tetragonal CaMgCl4 [P4/mmm, no. 123]; PET-MAD-S 1.6 (machine-learned potential) (remark: without LO-TO splitting); highest Γ-point phonon frequency 254 cm⁻¹
rhombohedral CuSbOS [R3m, no. 160], under an applied pressure of 4 GPa; DFT (PBE); lowest q = 0 optical phonon frequency ν_opt (minus sign if imaginary) 66.83 cm⁻¹; ε∞ (isotropic average) 10.98; static refractive index n(0) averaged over directions 3.314
hexagonal SrMnO3 [P63/mmc, no. 194], -3% equibiaxial strain in (0001); CHGNet 0.3.0 (machine-learned potential) (remark: not the ground state); strain energy per atom 14.23 meV per atom; mean in-plane stress σ∥ (positive = tensile) -6.394 GPa
NaBiF2Br2 [P4mm]; DFT (PBE) (remark: doubtful); minimum distance from Na to its nearest neighbors 2.538 angstrom; longest Na bond length in the first coordination shell 2.538 angstrom
PdFe [R-3m]; DFT-LDA; magnetization M 1.6 Bohr magnetons per atom; vs measured: Fe0.5Pd0.5 (alloy, Fm-3m): saturation moment per atom 1.604 μB
cubic Ge2C [Fd-3m, no. 227]; GFN1-xTB (tight binding); Hill shear modulus 42.03 GPa; VRH-averaged elastic modulus E 105.9 GPa; C11 144.8 GPa; C12 37.98 GPa; C44 35.78 GPa
orthorhombic ordered Sc0.5In0.25Ga0.25N [Pmm2, no. 25], +0.5% equibiaxial strain in (001); DFT (PBE); strain energy per atom 0.660 meV per atom; mean in-plane stress σ∥ (positive = tensile) 2.021 GPa
rhombohedral PbCdTe2 [R-3m, no. 166], +0.75% equibiaxial strain in (0001); DFT-LDA (remark: doubtful); electronic density of states near the Fermi level (within about 0.2 eV) 0.141 states/eV per atom
PtSTe, free-standing 2D crystal; DFT-LDA (remark: doubtful); work function 4.2 eV
tetragonal NbP [I41md, no. 109]; DFT-LDA (remark: without LO-TO splitting); highest Γ-point phonon frequency 399 cm⁻¹; vs measured: highest zone-centre phonon 389.2 cm⁻¹ (non-centrosymmetric body-centred tetragonal (NbAs type), single crystal, 300 K, polarized micro-Raman)
tetragonal LaNi2PbSi [I4mm, no. 107]; DFT (PBEsol); electronic density of states near the Fermi level (within about 0.2 eV) 0.780 states/eV per atom
trigonal Cd3SiS [P3m1, no. 156]; DFT (PBEsol); atomic volume 21 Å³ per atom
GeSb2SeTe3, free-standing 2D crystal; r2SCAN meta-GGA (remark: doubtful); ionization potential (IP) 5.1 eV
antifluorite Mg2Sn, +1.5% [001]/[110] shear strain; DFT (PBE); average distance from each atom to its closest neighbor 2.936 angstrom; minimum distance from Mg to its nearest neighbors 2.936 angstrom; longest Mg bond length in the first coordination shell 2.962 angstrom
monoclinic ordered ScGa0.5Al0.5O3 [Cm, no. 8]; DFT (PBEsol) (remark: doubtful); orientationally averaged effective hole mass (harmonic average) 1.799 m_0
monoclinic InLiO [C2/m, no. 12], under an applied pressure of 4 GPa; r2SCAN meta-GGA; lattice constant a 6.197 angstrom; b 7.057 angstrom; c 8.426 angstrom; calculated density 4.969 g/cm³; average distance from each atom to its closest neighbor 1.970 angstrom